Relaxed structures from a DFT study of Zr on Pb's site in PbS (Fm-3m)

They can include metastable forms and reference structures, such as a clean host or a free molecule. Learned potentials proposed many of the starting structures, and made any amorphous part.

A periodic cell (Pb26S27Zr, charge +2), relaxed in r2SCAN+rVV10 with forces of up to 0.13 eV/Å left:
54
Lattice="8.9129 0 -8.9129 0 8.9129 -8.9129 8.9129 8.9129 0" pbc="T T T"
S 8.909 8.903 -15.178
S 11.889 11.872 -14.857
Pb 14.85 11.9 -14.854
S 14.873 14.865 -14.886
Pb 11.904 14.837 -14.84
Pb 8.917 2.985 -11.888
S 8.898 5.96 -11.877
Pb 3.001 8.912 -11.911
S 5.951 8.911 -11.886
Pb 8.918 8.919 -11.905
S 11.861 8.914 -11.867
S 8.902 11.864 -11.867
Pb 11.889 11.902 -11.893
S 14.854 11.867 -11.889
Pb 8.923 14.841 -11.891
Pb 14.847 14.838 -11.898
S 11.859 14.866 -11.873
Zr 8.914 0.008 -8.912
S 8.914 2.614 -8.924
Pb 5.943 2.983 -8.912
Pb 11.883 2.979 -8.916
S 5.955 5.957 -8.936
Pb 8.916 5.969 -8.907
S 11.863 5.96 -8.907
S 2.649 8.901 -8.93
Pb 5.926 8.917 -8.911
S 8.916 8.914 -8.921
Pb 11.906 8.924 -8.917
S 15.18 8.91 -8.917
S 5.967 11.867 -8.933
Pb 8.917 11.87 -8.915
S 11.869 11.869 -8.909
Pb 5.944 14.846 -8.91
Pb 11.9 14.841 -8.918
S 8.916 15.218 -8.925
S 5.967 2.96 -5.966
S 2.969 5.957 -5.953
S 8.929 5.957 -5.972
S 5.964 8.912 -5.972
S 11.882 8.909 -5.953
S 8.93 11.868 -5.964
Pb 5.926 0.001 -5.924
Pb 2.988 2.988 -5.936
Pb 8.913 2.975 -5.95
Pb 0.001 5.932 -5.934
Pb 5.944 5.925 -5.937
Pb 2.992 8.919 -5.926
Pb 8.912 8.918 -5.928
S 2.956 2.96 -2.956
Pb 5.933 2.988 -2.989
Pb 2.983 5.928 -2.976
S 5.94 5.952 -2.979
Pb 5.917 8.912 -2.997
S 8.921 8.908 -2.65

A periodic cell (Pb63S64Zr, charge +2), relaxed in r2SCAN+rVV10:
128
Lattice="-11.8838 0 11.8838 0 11.8838 11.8838 -11.8838 11.8838 0" pbc="T T T"
Pb -5.939 5.942 0.001
Pb -8.914 8.913 0.003
S -11.882 11.888 2.619
Pb -2.972 0.002 2.974
Pb -5.939 2.981 2.979
S -2.965 2.967 2.967
Pb -8.905 5.947 2.982
S -5.941 5.945 2.97
Pb -2.975 5.943 2.98
Pb -11.881 8.91 2.972
S -8.917 8.919 2.967
Pb -5.943 8.912 2.984
Pb -8.906 11.885 2.978
Pb -5.939 0.001 5.942
Pb -8.906 2.983 5.946
S -5.941 2.969 5.944
Pb -2.977 2.982 5.941
Pb -11.883 5.944 5.944
S -8.916 5.945 5.945
Pb -5.941 5.947 5.946
S -2.966 5.944 5.944
Pb 0.001 5.94 5.94
S -11.883 8.924 5.927
Pb -8.902 8.911 5.942
S -5.941 8.918 5.944
Pb -2.982 8.909 5.946
S -14.847 11.886 5.927
S -8.924 11.886 5.927
Pb -5.943 11.885 5.942
S -11.884 14.848 5.929
Pb -11.883 11.888 6.014
Pb -8.915 0.002 8.916
Pb -11.884 2.974 8.913
S -8.917 2.967 8.92
Pb -5.944 2.984 8.908
S -11.883 5.925 8.928
Pb -8.903 5.943 8.908
S -5.941 5.944 8.92
Pb -2.981 5.946 8.906
S -14.851 8.918 8.918
Pb -11.884 8.889 8.893
S -8.915 8.918 8.919
Pb -5.939 8.908 8.904
S -2.965 8.918 8.92
S -17.843 11.886 8.922
Pb -14.88 11.886 8.887
S -11.881 11.884 8.883
Pb -8.887 11.887 8.888
S -5.923 11.886 8.926
Pb -2.971 11.885 8.912
S -14.852 14.854 8.918
Pb -11.884 14.88 8.89
S -8.916 14.854 8.918
S -11.883 17.846 8.926
Pb -11.884 20.8 8.919
S -11.884 2.619 11.888
Pb -14.857 2.978 11.884
Pb -8.91 2.977 11.886
S -14.841 5.926 11.886
S -8.924 5.927 11.887
Pb -5.943 5.943 11.885
Pb -11.883 6.011 11.888
S -17.842 8.924 11.886
Pb -14.875 8.889 11.885
S -11.883 8.881 11.884
Pb -8.89 8.889 11.888
S -5.924 8.923 11.886
S -21.145 11.887 11.889
Pb -17.756 11.888 11.888
S -14.886 11.884 11.887
Pb -11.883 11.887 11.887
S -8.88 11.885 11.882
Pb -6.011 11.888 11.887
S -2.621 11.888 11.887
Zr 0.001 11.88 11.879
S -17.84 14.849 11.886
S -5.926 14.848 11.886
Pb -14.878 14.881 11.885
S -11.883 14.893 11.884
Pb -8.889 14.881 11.887
S -14.843 17.845 11.886
Pb -11.883 17.765 11.888
S -8.924 17.845 11.887
Pb -14.85 20.798 11.884
S -11.882 21.145 11.888
S -11.883 5.928 14.845
S -17.841 11.886 14.845
S -5.926 11.886 14.85
S -11.883 17.844 14.845
Pb -11.882 2.98 14.861
S -14.851 8.918 14.854
Pb -11.882 8.888 14.878
S -8.914 8.918 14.855
Pb -14.881 11.887 14.882
S -11.886 11.884 14.889
Pb -8.884 11.886 14.882
S -20.802 14.852 14.851
Pb -17.827 14.86 14.864
S -14.851 14.855 14.854
Pb -11.883 14.882 14.879
S -8.915 14.855 14.855
Pb -20.79 17.825 14.865
S -17.824 17.828 14.854
Pb -14.86 17.828 14.866
Pb -17.822 20.792 14.867
S -14.849 20.804 14.851
S -11.882 8.922 17.844
S -14.844 11.886 17.845
Pb -11.884 11.888 17.759
S -8.918 11.886 17.844
S -11.883 14.849 17.843
Pb -20.79 14.861 17.826
S -17.825 14.854 17.828
Pb -14.862 14.863 17.829
S -20.8 17.828 17.829
Pb -17.824 17.828 17.83
S -14.85 17.828 17.828
Pb -20.785 20.789 17.83
S -17.824 20.804 17.828
Pb -14.863 20.79 17.826
Pb -17.824 14.864 20.792
S -14.849 14.852 20.804
Pb -20.785 17.828 20.791
S -17.825 17.828 20.804
Pb -14.863 17.826 20.792
S -20.8 20.803 20.804
Pb -17.826 20.787 20.789
S -11.884 11.887 21.143

A periodic cell (Pb26S27Zr, charge +2), relaxed in HSE06:
54
Lattice="8.9129 0 -8.9129 0 8.9129 -8.9129 8.9129 8.9129 0" pbc="T T T"
S 8.905 8.909 -15.205
S 11.888 11.87 -14.86
Pb 14.848 11.898 -14.85
S 14.875 14.864 -14.887
Pb 11.902 14.84 -14.843
S 8.898 5.954 -11.875
S 5.944 8.91 -11.89
Pb 8.918 8.916 -11.887
S 11.86 8.914 -11.866
S 8.903 11.867 -11.868
Pb 11.895 11.899 -11.896
S 14.857 11.867 -11.89
Pb 14.848 14.838 -11.896
Pb 8.923 14.855 -11.881
S 11.858 14.864 -11.871
S 8.915 2.587 -8.92
Pb 5.95 2.975 -8.915
Pb 2.977 5.941 -8.915
S 5.959 5.952 -8.935
Pb 8.921 5.988 -8.909
S 11.86 5.954 -8.91
S 2.627 8.908 -8.931
Pb 5.944 8.915 -8.911
S 8.916 8.914 -8.918
Pb 11.889 8.916 -8.918
S 15.201 8.914 -8.911
S 5.964 11.868 -8.93
Pb 8.915 11.851 -8.917
S 11.871 11.87 -8.905
Pb 5.951 14.857 -8.91
S 8.914 15.237 -8.922
S 5.968 2.961 -5.969
Pb 8.912 2.97 -5.953
S 2.971 5.955 -5.951
S 8.924 5.955 -5.976
S 5.966 8.913 -5.973
S 8.93 11.869 -5.964
Pb 5.929 0 -5.928
Pb 2.987 2.991 -5.932
Pb 0.005 5.942 -5.941
Pb 5.94 5.929 -5.934
Pb 2.987 8.913 -5.931
Pb 8.913 8.915 -5.945
S 11.885 8.915 -5.949
Pb 2.994 0 -2.993
Pb 0.004 2.976 -2.97
S 2.951 2.961 -2.954
Pb 5.933 2.988 -2.987
Pb 2.985 5.93 -2.979
S 5.939 5.952 -2.982
Pb 5.928 8.914 -2.989
S 8.927 8.914 -2.633
Pb 2.966 2.973 -0.006
Zr 8.913 8.913 -0.005

A periodic cell (Pb26S27Zr, charge +1, net moment 1 μB), relaxed in HSE06 with forces of up to 0.11 eV/Å left:
54
Lattice="8.9129 0 -8.9129 0 8.9129 -8.9129 8.9129 8.9129 0" pbc="T T T"
S 8.922 8.919 -15.218
S 11.895 11.878 -14.852
Pb 14.856 11.898 -14.858
S 14.872 14.859 -14.886
Pb 11.905 14.843 -14.841
S 8.896 5.948 -11.883
S 5.941 8.905 -11.893
Pb 8.914 8.914 -11.887
S 11.869 8.913 -11.874
S 8.902 11.87 -11.876
Pb 11.89 11.9 -11.892
S 14.85 11.865 -11.896
Pb 14.852 14.842 -11.893
Pb 8.922 14.852 -11.878
S 11.858 14.859 -11.874
S 8.919 2.571 -8.918
Pb 5.949 2.974 -8.918
Pb 11.884 2.979 -8.919
Pb 2.972 5.941 -8.91
S 5.95 5.949 -8.938
Pb 8.925 5.983 -8.905
S 11.876 5.955 -8.907
S 2.615 8.922 -8.912
Pb 5.944 8.918 -8.918
S 8.915 8.916 -8.919
Pb 11.889 8.917 -8.913
S 15.213 8.9 -8.928
S 5.955 11.87 -8.933
Pb 8.909 11.856 -8.916
S 11.871 11.876 -8.905
Pb 5.953 14.846 -8.912
S 8.908 15.249 -8.925
S 5.966 2.967 -5.964
Pb 8.912 2.978 -5.952
S 8.927 5.955 -5.96
S 5.958 8.912 -5.964
S 8.934 11.875 -5.96
Pb 5.942 0.001 -5.942
Pb 2.982 2.985 -5.937
Pb 5.948 5.927 -5.939
S 2.977 5.959 -5.945
Pb 2.997 8.913 -5.924
Pb 8.918 8.918 -5.946
S 11.887 8.918 -5.946
Pb 8.921 14.851 -5.949
Pb 2.978 0.001 -2.978
Pb 0.001 2.973 -2.972
S 2.953 2.967 -2.954
Pb 5.929 2.984 -2.989
Pb 2.981 5.928 -2.975
S 5.932 5.946 -2.987
Pb 5.922 8.915 -2.999
S 8.906 8.902 -2.622
Zr 8.914 8.91 -0.007

A periodic cell (Pb26S27Zr, charge +2), relaxed in DD-RSH-CAM:
54
Lattice="8.9129 0 -8.9129 0 8.9129 -8.9129 8.9129 8.9129 0" pbc="T T T"
S 8.904 8.909 -15.207
S 11.888 11.87 -14.86
Pb 14.85 11.898 -14.851
S 14.876 14.865 -14.888
Pb 11.902 14.841 -14.843
Pb 8.916 2.975 -11.882
S 8.897 5.954 -11.874
S 5.944 8.91 -11.89
Pb 8.919 8.915 -11.89
S 11.86 8.913 -11.866
S 8.903 11.866 -11.868
Pb 11.893 11.898 -11.894
S 14.857 11.867 -11.89
Pb 14.848 14.839 -11.897
Pb 8.922 14.857 -11.879
S 11.857 14.865 -11.87
S 8.915 2.583 -8.919
Pb 5.951 2.974 -8.916
Pb 2.976 5.942 -8.914
S 5.96 5.953 -8.935
Pb 8.921 5.985 -8.909
S 11.86 5.954 -8.909
S 2.625 8.909 -8.932
Pb 5.94 8.915 -8.911
S 8.916 8.914 -8.918
Pb 11.892 8.915 -8.919
S 15.203 8.915 -8.91
S 5.964 11.868 -8.93
Pb 8.914 11.854 -8.918
S 11.871 11.87 -8.904
Pb 5.952 14.858 -8.911
S 8.914 15.239 -8.922
S 5.97 2.96 -5.971
Pb 8.913 2.97 -5.953
S 2.971 5.956 -5.951
S 8.924 5.955 -5.976
S 5.967 8.913 -5.973
S 8.93 11.868 -5.965
Pb 5.93 0 -5.929
Pb 2.987 2.99 -5.932
Pb 0.006 5.943 -5.943
Pb 5.941 5.929 -5.936
Pb 2.987 8.913 -5.931
Pb 8.912 8.914 -5.941
S 11.885 8.915 -5.95
Pb 2.993 0 -2.991
S 2.949 2.96 -2.952
Pb 5.932 2.987 -2.987
Pb 2.984 5.93 -2.978
S 5.939 5.953 -2.982
Pb 5.928 8.914 -2.989
S 8.928 8.915 -2.632
Pb 2.966 2.972 -0.005
Zr 8.913 8.912 -0.006

A periodic cell (Pb26S27Zr, charge +1, net moment 1 μB), relaxed in DD-RSH-CAM:
54
Lattice="8.9129 0 -8.9129 0 8.9129 -8.9129 8.9129 8.9129 0" pbc="T T T"
S 8.915 8.92 -15.209
S 11.894 11.879 -14.854
Pb 14.853 11.899 -14.854
S 14.877 14.862 -14.889
Pb 11.908 14.843 -14.837
Pb 8.912 2.972 -11.881
S 8.892 5.948 -11.879
S 5.942 8.904 -11.892
Pb 8.914 8.914 -11.89
S 11.865 8.912 -11.87
S 8.899 11.868 -11.876
Pb 11.891 11.9 -11.892
S 14.852 11.865 -11.893
Pb 14.85 14.841 -11.895
Pb 8.922 14.852 -11.877
S 11.856 14.862 -11.87
S 8.916 2.581 -8.917
Pb 5.952 2.972 -8.921
Pb 11.88 2.977 -8.918
Pb 2.973 5.943 -8.909
S 5.954 5.947 -8.94
Pb 8.924 5.977 -8.907
S 11.872 5.956 -8.906
S 2.624 8.921 -8.919
Pb 5.941 8.915 -8.919
S 8.915 8.915 -8.918
Pb 11.892 8.917 -8.914
S 15.204 8.902 -8.92
S 5.956 11.868 -8.933
Pb 8.912 11.859 -8.92
S 11.872 11.876 -8.9
Pb 5.954 14.851 -8.912
S 8.911 15.242 -8.922
S 5.971 2.963 -5.97
Pb 8.914 2.975 -5.953
S 8.928 5.955 -5.964
S 5.963 8.913 -5.968
S 8.935 11.875 -5.962
Pb 5.941 0 -5.941
Pb 2.986 2.986 -5.934
Pb 0.01 5.943 -5.947
Pb 5.945 5.927 -5.938
S 2.975 5.959 -5.947
Pb 2.995 8.912 -5.924
Pb 8.919 8.916 -5.942
S 11.886 8.92 -5.947
Pb 2.979 0.001 -2.979
S 2.95 2.964 -2.951
Pb 5.927 2.984 -2.993
Pb 2.981 5.928 -2.976
S 5.933 5.945 -2.987
Pb 5.923 8.915 -2.997
S 8.913 8.902 -2.631
Zr 8.914 8.912 -0.007
